Computed values

Within GAM, RuMo$_{4}$Nb$_{5}$ (P4/mmm, No. 123) is found to have a calculated bandgap energy of 0.00 eV.

Within r²SCAN, Y4Si5Ge (C2/m) is found to have a calculated bandgap energy of 0.00 eV.

Within r²SCAN, In$_{3}$YLa$_{2}$Se$_{6}$ (C2/m, No. 12) is found to have a calculated bandgap energy of 1.23 eV.

The (110) surface of CdHgTe2 (I-42d) (13.8 Å film) was studied in HISS, where its calculated bandgap energy equals 1.65 eV.

Within HISS, GaZnFe$_{4}$(100) (C2/m, No. 12) (7.0 Å thick film) is found to have a calculated bandgap energy of 0.00 eV.

rock-salt cadmium(II) telluride (Fm$\bar{3}$m, No. 225) was studied in HISS, where its calculated bandgap energy equals 0.00 eV. When CdTe (phase not stated) is measured, the band gap is 1.44 eV (298 K, one of two phases listed, phase not identified).

Within HISS, ordered Hf$_{1.5}$Zr$_{0.5}$BiAs (P3m1, No. 156) is found to have a calculated bandgap energy of 0.00 eV.

Within GGA-PBEsol, PdLaGe$_{2}$Si (I4mm, No. 107) is found to have a calculated bandgap energy of 0.00 eV.

Y5PdCu4 (P4/mmm) was studied in HISS, where its calculated bandgap energy equals 0.00 eV.

Sb$_{2}$STe$_{2}$ (R$\bar{3}$m, No. 166) was studied in HISS, where its calculated bandgap energy equals 0.57 eV.

Within HSE, Ni$_{6}$PtPdB$_{4}$ (Amm2, No. 38) is found to have a calculated bandgap energy of 0.00 eV.

Within HSE, CoMo$_{2}$B$_{2}$(100) (Immm, No. 71) (11.0 Å thick film) is found to have a calculated bandgap energy of 0.00 eV.

Within BEEF-vdW, CrLa$_{2}$O$_{6}$(001) (C2/c, No. 15) (8.0 Å thick film) is found to have a calculated bandgap energy of 2.35 eV. Experimentally, bulk CrLa2O6 (C2/c) has a band gap of 2.39 eV (powder, diffuse reflectance absorption edge).

Within HISS, ordered Mg$_{0.5}$Hg$_{0.5}$Te (I$\bar{4}$2d, No. 122) is found to have a calculated bandgap energy of 1.90 eV.

The (010) surface of YCuO3 (Pbcm) (12.1 Å film) was studied in HSE, where its calculated bandgap energy equals 1.98 eV.

The (100) surface plane of hashemite (barium chromate(VI)) (4.5 Å thick film) was studied in r2SCAN+rVV10+SOC, where its calculated bandgap energy equals 3.41 eV. Experimentally, bulk BaCrO4 (Pnma) has a band gap of 2.6 eV.